compound & space group & case & theory & remark & largest spin moment on one atom [μB] & experiment \\
\hline
CrAsSe & P213 & (001) surface, 9.0 Å film & DFT (PBEsol) & - & 2.902 & - \\
monoclinic NaCuMnSe$_{2}$ & Cm & - & N12 & - & 3.924 & - \\
(10-10)-oriented trigonal NaTl$_{2}$CrCl$_{6}$ surface & P-3m1 & t$_{film}$ = 11.9 Å & HSE12s & - & 2.902 & - \\
(1 1 0)-oriented cubic MoMnAs surface & F-43m & t$_{film}$ = 5.9 Å & r²SCAN+rVV10 & doubtful & 3.233 & - \\
(1 0 0)-oriented tetragonal Rb$_{2}$NiBr$_{5}$ surface & I4mm & t$_{film}$ = 18.6 Å & r2SCAN meta-GGA & - & 0.942 & - \\
VNbO4 & I-4m2 & - & HSEsol & - & 1.656 & - \\
Cs2RhF4Cl2 & I4/mmm & (100) surface, 3.5 Å film & r²SCAN+D3(BJ)-ATM & - & 0.670 & - \\
(0 0 1)-oriented GdFeO3-type YVO$_{3}$ surface & - & t$_{film}$ = 5.2 Å & HSE12s & - & 1.565 & - \\
(11-20)-oriented rhombohedral HoTlSe$_{2}$ surface & R-3m & t$_{film}$ = 4.1 Å & DFT (PBEsol) & - & 3.763 & - \\
(0 0 1)-oriented orthorhombic cobalt tellurite surface & Pnma & t$_{film}$ = 10.5 Å & HSE06 hybrid DFT & not the ground state; doubtful: the result may have an error that comes from the set-up or the analysis & 2.649 & - \\
(1 0 0)-oriented tetragonal LaVNiP$_{2}$ surface & I-4m2 & t$_{film}$ = 7.6 Å & HSE06 hybrid DFT & - & 2.147 & - \\
CdRhF6 & R-3 & - & DFT-LDA & - & 0.651 & - \\
Ba$_{2}$CoN$_{2}$ & - & thin film exposing the (001) face, thickness: approx. 13 Å, indexing: ordered cell & HSE06 hybrid DFT & - & 0.929 & - \\
(0 0 1)-oriented monoclinic MgMnF$_{4}$ surface & C2/c & t$_{film}$ = 3.6 Å & r2SCAN meta-GGA & - & 4.414 & - \\
monoclinic Ba$_{2}$Mn$_{2}$As$_{2}$O & C2/m & - & r2SCAN meta-GGA & - & 3.820 & - \\
MoI3 & Pmmn & Te substituting for I (site 2 of 4), 1 in 24 & N12 & doubtful: the cell may not be fully relaxed & 1.876 & - \\
Na2ScCrO4 & P2/m & - & DFT-LDA & - & 2.975 & - \\
monoclinic germanium disulfide & Pc & Br at the S position ($\mathrm{Br_{S}}$) (site 7 of 12), site fraction 1/24 & r2SCAN meta-GGA & - & 0.266 & - \\
Tl2ReCl6 & Fm-3m & (111) surface, 22.5 Å film & HSE06 hybrid DFT & not the ground state & 2.097 & - \\
monoclinic KFeCl$_{3}$ & C2/m & - & r2SCAN meta-GGA & doubtful: the run may have ended in a false, metastable or unconverged electronic or spin state & 3.400 & KFeCl3 (Pnma): ordered moment = 4.1 μB (for Fe, 4.2 K, neutron powder diffraction) \\
(11-20)-oriented trigonal BaMnP$_{2}$S$_{8}$ surface & P-3 & t$_{film}$ = 8.7 Å & DFT (PBEsol) & - & 2.486 & - \\
(11-20)-oriented rhombohedral lanthanum ferrite surface & R-3c & t$_{film}$ = 10.9 Å & HISS & - & 4.037 & - \\
Cd2MnSbO6 & C2/m & - & AM05 & not the ground state & 3.606 & - \\
(1 0 0)-oriented tetragonal Sr$_{2}$CoTcO$_{6}$ surface & I4/m & t$_{film}$ = 5.5 Å & HISS & not the ground state & 2.523 & - \\
tetragonal Ti$_{4}$RhCo & P4/mmm & - & HISS & doubtful & 1.619 & - \\
rhombohedral MgCoO$_{3}$ & R-3 & - & vdW-DF-C09 & - & 0.715 & - \\
rhombohedral ordered Si$_{0.5}$Ge$_{0.5}$ & R3 & neutral Ge vacancy ($\mathrm{V_{Ge}}$) (site 3 of 4), 48 atoms per supercell & DFT-LDA & - & 0.000 & - \\
AgCuFe2O4 & P-6m2 & - & r²SCAN+rVV10 & - & 4.053 & - \\
orthorhombic K$_{3}$Cu$_{2}$O$_{4}$ & Cmcm & - & r2SCAN meta-GGA & - & 0.584 & - \\
(1 0 1)-oriented tetragonal La$_{3}$Cr$_{2}$N$_{6}$ surface & I4/mmm & t$_{film}$ = 7.5 Å & HISS & doubtful & 1.808 & - \\
EuTiO$_{3}$Cl & - & thin film exposing the (100) face, ca. 9 Å thick, outermost oxygen exchanged for selenium & vdW-DF2 & - & 6.172 & - \\
rhombohedral chromium silicon telluride & R-3 & - & rSCAN & - & 3.308 & ordered moment = 2.86 μB (layered rhombohedral, single crystal, for Cr, 2 K, dc magnetization) \\